{"compound": "orthorhombic InZn2AsN4", "space_group": "Pmn2_1", "method": "DFT-PBEsol", "shear modulus (Hill average) [GPa]": 75.31, "Young's modulus (Hill average) [GPa]": 195.2, "highest zone-centre vibration of the computed cell [cm⁻¹]": 742.0, "Poisson's ratio (Hill average)": 0.296, "longitudinal speed of sound in a polycrystal [km/s]": 6.405, "transverse speed of sound in a polycrystal [km/s]": 3.449}
{"compound": "cubic Mo2Ta", "space_group": "Fd-3m", "method": "r²SCAN+SOC", "volume [Å³/atom]": 16.9}
{"compound": "hexagonal Ti4SiC2S", "space_group": "P-6m2", "system": "(11-20) surface, 4.6 Å film", "method": "DFT (LDA)", "work function [eV]": 3.96}
{"compound": "tetragonal AlSc4Mg3", "space_group": "P4/mmm", "system": "(110) surface, 12.3 Å film", "method": "DFT-PBEsol", "density of states within about 0.2 eV of the Fermi level [states/eV per atom]": 1.259}
{"compound": "rhombohedral Sn6CaSr", "space_group": "R-3m", "method": "WC", "density of states within about 0.4 eV of the Fermi level [states/eV per atom]": 0.445}
{"compound": "trigonal Al3InAs3Sb", "space_group": "P3m1", "system": "(11-20) surface, 8.3 Å film", "method": "N12-SX", "calculated band gap [eV]": 1.96}
{"compound": "tetragonal Pt5MgAs", "space_group": "P4/mmm", "system": "Mg-site Ag (Ag_Mg), 1 in 4", "method": "rSCAN", "density of states within about 0.4 eV of the Fermi level [states/eV per atom]": 0.495}
{"compound": "CaZnSn", "space_group": "Cmc21", "experimental value": "CaZnSn (P63mc): volume = 23.86 Å³/atom (diffraction)", "method": "DFT-PBEsol", "volume [Å³/atom]": 22.9}
{"compound": "rhombohedral Al5B2P2As5", "space_group": "R3m", "system": "Al-site Si (Si_Al) (site 2 of 5), 1 in 15", "method": "PET-OMat-S+D3(BJ) (machine-learned potential)", "substitution energy [eV]": 1.00}
{"compound": "orthorhombic Ga2SrB2O7", "space_group": "Cmcm", "system": "neutral Ga vacancy (V_Ga), 48-atom cell", "method": "DD-r²SCANH", "net spin moment of the cell [μB]": 3, "largest spin moment on one atom [μB]": 0.770}
{"compound": "trigonal MnRa2F6", "space_group": "P-3m1", "system": "neutral interstitial H atom (H_i), 27-atom cell", "method": "DFT-PBEsol", "net spin moment of the cell [μB]": 16, "largest spin moment on one atom [μB]": 4.525}
{"compound": "GeSbTe3", "space_group": "R-3", "system": "sheet, 1 layer", "method": "DFT (LDA)", "electron affinity [eV]": 4.49}
{"compound": "tetragonal GaNi4Pt4", "space_group": "I4/mmm", "method": "DFT-r2SCAN", "remark": "doubtful", "elastic constant C44 [GPa]": 121.7, "Poisson's ratio (Hill average)": 0.323, "longitudinal speed of sound in a polycrystal [km/s]": 4.771, "transverse speed of sound in a polycrystal [km/s]": 2.439, "elastic Debye temperature [K]": 345.2}
{"compound": "orthorhombic Pd5Fe3", "space_group": "Cmmm", "method": "LAK", "net magnetic moment [μB/atom]": 1.43}
{"compound": "cubic Laves phase Rh2Pu", "system": "neutral Pu vacancy (V_Pu), 24-atom cell", "method": "AM05", "density of states within about 0.4 eV of the Fermi level [states/eV per atom]": 2.190, "spin polarisation near the Fermi level [%]": 76.69, "net spin moment of the cell [μB]": 31.04, "largest spin moment on one atom [μB]": 4.875}
{"compound": "chalcocyanite (cupric sulfate)", "experimental value": "ordered moment = 0.8 μB (CuSO4 type, for Cu, neutron diffraction)", "method": "DFT (LDA)", "remark": "not the ground state; doubtful", "largest spin moment on one atom [μB]": 0.015}